Task: estimate the a Pourbaix diagram (r²SCAN+rVV10, with tabulated energies of ions and oxides) result for VO(OH) in Pna2<sub>1</sub> (pH: 12.5).
Answer: energy above the Pourbaix hull at pH = 12.5 and E = 1.23 V 0.56 eV atom⁻¹, mole fraction of constituent elements other than O and H leached or evolved as gas at 1.23 V, pH 12.5 100 % and volume of O-bearing solid corrosion products normalized to the volume of material consumed (pH 12.5, 1.23 V) 0.0